{"formula": "Hg3SSeTe", "sg": "No. 156", "case": "(11-20) facet, 6.7 Å thin film", "xc": "DFT (PBE)", "calculated smallest direct gap [eV]": 0.728}
{"formula": "ordered Sb2S1.5Se1.5", "sg": "No. 6", "case": "2D sheet, 2-layer slab", "xc": "HSE06+D3(BJ)", "calculated smallest direct gap [eV]": 1.656, "observed": "Sb2S1.5Se1.5 (alloy, Pnma): band gap 1.33 eV (nanostructure, optical absorption)"}
{"formula": "ZrO2", "sg": "No. 29", "case": "(100) facet, 13.3 Å thin film", "xc": "DFT (PBE)", "calculated smallest direct gap [eV]": 3.621, "observed": "bulk ZrO2 (monoclinic, P21/c): smallest direct gap 5.3 eV (electron energy loss spectroscopy)"}
{"formula": "BiLiI4", "sg": "No. 74", "xc": "hybrid DFT (HSE06)", "calculated smallest direct gap [eV]": 2.517}